DFT results

SrGa2S4 in I422 | r2SCAN | median energy of optical excitations 6.777 eV
V2MoAu in P4/nmm, (100) surface, 9.2 Å film | PBEsol | theoretical E_gap 0.0 eV
TaIrCo in P63/mmc, (10-10) surface, 11.0 Å film | N12 | vacuum work function 3.5 eV
Rb2KAs in P63/mmc | HSE12s | theoretical E_gap 0.4 eV
SrYAgSTe2 in Cmcm, (010) surface, 14.3 Å film | HSE06 | IP 3.9 eV
Nb5Si3 in Fmmm, lead replacing niobium (4-fold site), 1 in 20 | HSE06 | density of states within about 0.4 eV of the Fermi energy 0.350 states/eV per atom
monoclinic 1T'-WTe2, 2D sheet, 1 layer | optPBE-vdW | vacuum work function 4.7 eV [experiment: WTe2 (Pmn21): work function = 4.9 eV ((001) face, laser ARPES)]
Rb2CdNiF6 in Fm-3m | HSE06 (remark: not the ground state) | V/N 15 Å³ per atom
LaAuGa2 in Cmcm | r2SCAN | a-axis length 4.731 Å | b 10.57 Å | lattice constant c 6.708 Å | density ρ 9.414 g/cm^3 | mean nearest-neighbour distance 2.790 Å | mean bond length at the Au site for 11-fold coordination 3.046 Å
LaAg3Al in I4mm | PET-OMAD-S (machine-learned potential) (remark: doubtful: it relaxed to a cell whose proportions differ from the given one's by over 8%; without LO-TO splitting) | top zone-centre optical mode 297 cm⁻¹
MoNiCu in P-6m2 | HISS | density of states within about 0.2 eV of the Fermi energy 0.276 states/eV per atom | ⟨v_F⟩ 6.177 10⁵ m/s
RbK2TlCl4 in P2/m, Br substituting for Cl (next to 3 K, 1 Rb and 2 Tl), 1 in 16 | r2SCAN | substitution energy E_sub 0.3 eV